Simulation summary

Compound; Symmetry; Case; Theory; Remark; Result; expt.
NbN; Fm-3m; -; GGA-PBEsol; doubtful; volume 10.5 Å³/atom; volume 10.50 Å³/atom (diffraction)
NdMo6Se8; R-3; -; GGA-PBEsol; -; formation energy -0.77 eV/atom; -
In2Sc3N5; I4/mmm, #139; -; GGA-PBEsol; without LO-TO splitting; highest zone-center phonon 622 cm-1; -
SnSb2Te4; -; sheet, +3% biaxial strain in its plane; PET-MAD-S 1.6 (machine-learned potential); -; "energy relative to the unstrained cell 9.802 meV/atom; mean in-plane stress, positive in tension 2.125 N/m"; -
CoNa5SO2; P4/mmm, #123; -; GGA-PBE; -; "lattice constant a 4.630 Å; lattice constant c 8.030 Å; density 2.296 g/cm³; mean distance to the nearest neighbour 2.210 Å; shortest distance from Na to its first shell of neighbours 2.266 Å; longest distance from Na to its first shell of neighbours 2.329 Å"; a = 4.598, c = 8.056 Å (diffraction)
AlIn4P4As; Cm, #8; -; GGA-PBE; -; mean distance from the As site to its 4 nearest neighbours 2.606 Å; -
Pd2Pt3Co5; P2/m, #10; ferromagnetic; GGA-PBEsol; -; "density of states within about 0.4 eV of the Fermi level 1.207 states/eV per atom; spin polarisation near the Fermi level -61.69 %; largest spin moment on one atom 1.839 μB"; -
MnCo2Fe3; P-3m1, #164; +1.5% biaxial strain parallel to (0001), zero out-of-plane strain; revPBE; -; "density of states within about 0.2 eV of the Fermi level 0.862 states/eV per atom; spin polarisation near the Fermi level 33.43 %; largest spin moment on one atom 2.628 μB"; -